Computed values

Compound & Symmetry & experiment & Functional & Average volume per atom [Å³ per atom] \\
\hline
V2O2N & Cc & - & r²SCAN & 9.8 \\
MnPb$_4$O$_5$ & No. 11 & - & r2SCAN+U & 19.6 \\
AlKSeS & No. 9 & - & PBE & 27.8 \\
InNiMn & No. 194 & - & r²SCAN & 15.3 \\
NaAuBr4 & P-42c & - & HSE06 & 36.4 \\
Lu$_4$O$_5$F$_2$ & No. 166 & - & HSE06 & 12.6 \\
DyCsS$_2$ & No. 194 & - & r2SCAN+rVV10 & 28.5 \\
BiTiZr & No. 139 & - & PBE & 22.0 \\
Cs4Cd2Br3Cl5 & Pm & - & r2SCAN+rVV10 & 36.5 \\
CoRbO$_2$ & No. 64 & - & r2SCAN+rVV10 & 16.7 \\
Zr$_2$ScLiSe$_6$ & No. 162 & - & r2SCAN+rVV10 & 23.9 \\
AgRb$_2$As$_7$ & No. 146 & - & HSEsol & 32.0 \\
MnSrCs$_4$Te$_4$ & No. 23 & - & PBE & 49.6 \\
FeMn$_3$Cs$_2$Sb$_4$ & No. 67 & - & r²SCAN & 31.2 \\
SnHgAg$_2$Se$_4$ & No. 7 & SnHgAg2Se4 (Pmn21): volume = 27.13 Å³/atom (diffraction) & r2SCAN+rVV10 & 27.7 \\
Cu$_5$YS$_4$ & No. 15 & - & PBE & 17.2 \\